DFT results

We ran DFT-r2SCAN on Cd6S5Te (#146) (under uniaxial strain of -0.5% in the [1-100] direction) and found that its cell volume per atom is 26.9 Å^3/atom. We ran HISS on Al3Mo4 (#69) and found that its cell volume per atom is 15.0 Å^3/atom. We ran DFT-PBEsol on PtCuGaMg (F-43m) and found that its cell volume per atom is 14.4 Å^3/atom. When BiO2 (I41/amd) is calculated with DFT-r2SCAN, the DOS near E_F (about ±0.4 eV) is 0.283 states/eV per atom and the E − E_rutile is 29.33 meV atom⁻¹. When Sn2Os3Nb2 (#160) is calculated with DFT-r2SCAN, the cell volume per atom is 17.8 Å^3/atom. When Sc2S2Se (#166) is calculated with HSE06+D3, the compression modulus is 32 GPa. When Ba2IrRhNb2F2 (P-4m2) is calculated with DFT-PBEsol, the DOS near E_F (about ±0.2 eV) is 0.926 states/eV per atom. When In3CdCo4 (#123) is calculated with r²SCAN+rVV10, the cell volume per atom is 14.4 Å^3/atom. We ran DFT-r2SCAN on TiPdGe (Pnma) (+1% uniaxial strain along [001]) and found that its cell volume per atom is 15.6 Å^3/atom. Experiment gives unstrained TiPdGe (P-62m) a volume of 15.52 Å³/atom (293 K, diffraction). When Co3Fe3Mn (#42) (under uniaxial strain of -1.2% in the [010] direction) is calculated with DFT-HSE06, the DOS near E_F (about ±0.2 eV) is 0.272 states/eV per atom, the spin polarization near E_F is -15.66 % and the maximum local spin moment is 3.783 Bohr magnetons. When Pt2Nb3Hf3 (#25) (under uniaxial strain of -3% in the [010] direction) is calculated with r²SCAN+SOC, the cell volume per atom is 17.9 Å^3/atom. When Sc2HfLa6 (#12) (ordered, space group C2/m, 67% unlike pairs) is calculated with AM05 (remark: doubtful: it includes the strain energy of another functional's geometry), the relative energy vs. Immm ordering is 1.543 meV atom⁻¹. When CdH2 (Pbcn) is calculated with DFT (LDA), the cell volume per atom is 10.8 Å^3/atom. When Sn3Cu3Pd4Ni2 (#156) (at a pressure of 4 GPa) is calculated with DFT-r2SCAN, the calculated bandgap is 0.00 eV. When Cu4InGaAl2S8 (Amm2) is calculated with DFT (LDA) (remark: doubtful: it includes the strain energy of another functional's geometry), the E_f is -0.76 eV/atom. We ran DFT (LDA) on NiCoCl6 (#162) (remark: doubtful: the average over energy may be far from the value at the Fermi level itself, and can even change the other way) and found that its DOS near E_F (about ±0.2 eV) is 0.510 states/eV per atom. When CrV4 (#166) (under uniaxial strain of -1% in the [0001] direction) is calculated with DFT-r2SCAN, the average lateral strain is 0.419 %. We ran PET-OMat-S (machine-learned potential) on Co2Sc2Mg3 (#12) (under uniaxial strain of -2.4% in the [001] direction) and found that its cell volume per atom is 18.6 Å^3/atom. We ran DFT-r2SCAN on ordered Hf0.5Ti0.5GeO4 (#44) and found that its cell volume per atom is 10.4 Å^3/atom. When Cd2Ag2La (#139) (using the LaAg2Sn2 cell parameters) is calculated with SG4, the calculated bandgap is 0.00 eV. We ran DFT-r2SCAN on SrHOCl (#186) ((11-20) in-plane biaxial strain of +2.25%, no out-of-plane cell relaxation) and found that its E_strained − E_unstrained is 4.277 meV atom⁻¹ and its mean in-plane normal stress in the tension-positive convention is 1.810 GPa. We ran PET-MAD-S 1.6 (machine-learned potential) on Ti2PBi (#194) and found that its E_f is -0.88 eV/atom. When ZnPd2FeSc4 (#166) is calculated with r²SCAN+rVV10, the DOS near E_F (about ±0.2 eV) is 0.554 states/eV per atom. We ran DFT-PBEsol on IrAuCu4 (Pmmm) and found that its E_f is 0.08 eV/atom.